Calculated properties

With DFT (r2SCAN), we obtain for Sr3Ca2Ge in P4132, No. 213 a bulk modulus of 18 GPa.
Calculations on Bi4Sc2In6Ga4O21 in Cm with DFT (r2SCAN) yield a bulk modulus of 127 GPa.
Calculations on HgNi3O2(TeO3)2 in R-3m, No. 166 with r2SCAN+U yield a bulk modulus of 88 GPa.
With DFT (r2SCAN), we obtain for Hf2IrCuSn2 in P-4m2, No. 115 a bulk modulus of 136 GPa.
With DFT (r2SCAN), we obtain for CaMgNi4 in F-43m a bulk modulus of 117 GPa.
With DFT (r2SCAN), we obtain for ordered Hf0.5Ti0.5O2 in Pbcn, No. 60 a bulk modulus of 203 GPa. Experiment gives Hf0.5Ti0.5O2 (columbite-type (alpha-PbO2), disordered cations, Pbcn) a bulk modulus of 147 GPa (ceramic, 300 K, high-pressure x-ray diffraction).
With DFT (r2SCAN), we obtain for Bi5Ir2O12 in C2/m, No. 12 a bulk modulus of 121 GPa.
With r2SCAN+U, we obtain for BeCo2O4 in Fd-3m, No. 227 a bulk modulus of 246 GPa.
With DFT (r2SCAN), we obtain for SiPO3N in P1, No. 1 a bulk modulus of 40 GPa.
With r2SCAN+rVV10, we obtain for Mg3Sb2 in P213 a bulk modulus of 43 GPa. Measurements on Mg3Sb2 (trigonal CaAl2Si2-type, P-3m1) find a bulk modulus of 38 GPa (300 K, equation of state fit to powder XRD).
Calculations on ordered NiGa0.75Al0.25 in Im-3m, No. 229 with DFT (r2SCAN) yield a bulk modulus of 178 GPa.
Calculations on Be2PoTe in I-42d with r2SCAN+rVV10 yield a bulk modulus of 57 GPa.
Calculations on Au2In4Bi in R-3m, No. 166 with DFT (r2SCAN) yield a bulk modulus of 64 GPa.
Calculations on CoBe in Pm-3m (no spin) with DFT (r2SCAN) yield a bulk modulus of 217 GPa.
With DFT-PBEsol, we obtain for Ba3Bi4O12 in Im-3m, No. 229 a bulk modulus of 117 GPa.
Calculations on PtGe2O6 in P-31m with DFT (r2SCAN) yield a bulk modulus of 252 GPa.
With DFT (r2SCAN), we obtain for Li5Al10Nb3V2N20 in P21 a bulk modulus of 143 GPa.
With DFT (r2SCAN), we obtain for Zr2BeBN in P63/mmc, No. 194 a bulk modulus of 213 GPa.
With DFT (r2SCAN), we obtain for CaBi6S4 in P-3m1, No. 164 a bulk modulus of 26 GPa.
Calculations on ordered Cs0.75Rb1.25SHI in R3m, No. 160 with r2SCAN+rVV10 yield a bulk modulus of 11 GPa.
With DFT (r2SCAN), we obtain for Ti6Ga2O in Fm-3m, No. 225 a bulk modulus of 146 GPa.
With DFT (r2SCAN), we obtain for Au2Be in Pnnm a bulk modulus of 130 GPa.
Calculations on ordered In0.5Ga0.5P in P3m1, No. 156 with DFT (r2SCAN) yield a bulk modulus of 75 GPa.
With r2SCAN+U, we obtain for MnPdPt2O6 in R3 a bulk modulus of 179 GPa.